Calculated properties

[revPBE] Cd3Zn3Se3TeS2 (Cm, No. 8): volume = 27.4 Å³ per atom
[GGA-PBE] Heusler MnNi2Ge: volume = 12.2 Å³ per atom
[r²SCAN] Al2In4P2As3Sb (P1): volume = 26.5 Å³ per atom
[r²SCAN] TiNbMo2 (Imm2, No. 44): volume = 16.3 Å³ per atom
[GFN1-xTB (tight binding)] NbW3S3Se5 (Pm, No. 6): volume = 17.8 Å³ per atom
[PET-OMat-S (machine-learned potential)] Cs6InAs3 (P21/m, No. 11): volume = 42.8 Å³ per atom; vs measured: volume = 39.83 Å³/atom (diffraction)
[GGA-PBEsol] B2 NiAl (Pm-3m, No. 221): volume = 11.7 Å³ per atom; vs measured: volume = 11.96 Å³/atom (diffraction)
[MACE-MPA-0 (machine-learned potential)] Fe2PtPd (Pmmm): volume = 14.1 Å³ per atom
[GGA-PBEsol] Ca2F3Br (R3m, No. 160): volume = 17.5 Å³ per atom
[GGA-PBEsol] ordered CuIn0.5Ga0.5W2O8 (C2, No. 5): volume = 11.1 Å³ per atom
[r²SCAN] Li (Fm-3m): volume = 21.0 Å³ per atom; vs measured: volume = 21.35 Å³/atom (diffraction)
[optB88-vdW] ScSbSTe2 (R3m, No. 160): volume = 28.6 Å³ per atom
[GGA-PBEsol] ordered Zr0.25Ti0.75Si (Pmmm, No. 47): volume = 15.0 Å³ per atom
[MACE-MPA-0 (machine-learned potential)] Rh3Te4 (C2/m, No. 12): volume = 22.7 Å³ per atom
[GGA-PBE] beta-Sn: volume = 28.2 Å³ per atom; vs measured: volume = 27.06 Å³/atom (298 K, diffraction)
[GGA-PBEsol] Hf2Pt5NiSi8 (Pm, No. 6): volume = 15.5 Å³ per atom
[GGA-PBEsol] ordered RbAl0.75Ga0.25O2 (P-4m2, No. 115): volume = 16.7 Å³ per atom
[r²SCAN] zinc-blende InSb (F-43m): volume = 35.2 Å³ per atom; vs measured: volume = 34.12 Å³/atom (diffraction)
[GGA-PBEsol] Co3Cu2AgSn2 (Pmm2, No. 25): volume = 13.7 Å³ per atom
[GGA-PBE] spinel CdAl2O4 (Fd-3m, No. 227): volume = 10.9 Å³ per atom
[GGA-PBEsol] ordered Hf0.5Ti0.5Si (Pmc21, No. 26): volume = 15.7 Å³ per atom
[LDA] 2H-WSSe: volume = 18.2 Å³ per atom
[GGA-PBE] ordered Ba0.5Sr0.5Zr0.5Ti0.5O3 (Pm, No. 6): volume = 13.7 Å³ per atom
[LDA] Y3Ni2PdAl3 (P-6, No. 174): volume = 17.6 Å³ per atom
[r²SCAN] γ-Ni: volume = 10.6 Å³ per atom; vs measured: volume = 10.94 Å³/atom (diffraction)
[GGA-PBEsol] ordered Na0.25Li0.75NbO3 (R3, No. 146): volume = 10.9 Å³ per atom
[rev-vdW-DF2] Nb3Se2S4 (P1): volume = 20.5 Å³ per atom
[PET-MAD-S 1.6 (machine-learned potential)] theta-Al2O3: volume = 9.4 Å³ per atom; vs measured: volume = 9.37 Å³/atom (diffraction)
[LDA] TiMo3Fe8 (P3m1, No. 156): volume = 11.4 Å³ per atom
[GGA-PBEsol] MnCoP (Pnma, No. 62): volume = 10.8 Å³ per atom; vs measured: volume = 11.64 Å³/atom (diffraction)
[GGA-PBE] NbP (Fdd2, No. 43): volume = 16.0 Å³ per atom
[GGA-PBEsol] BaSrCuO3 (Imm2): volume = 15.7 Å³ per atom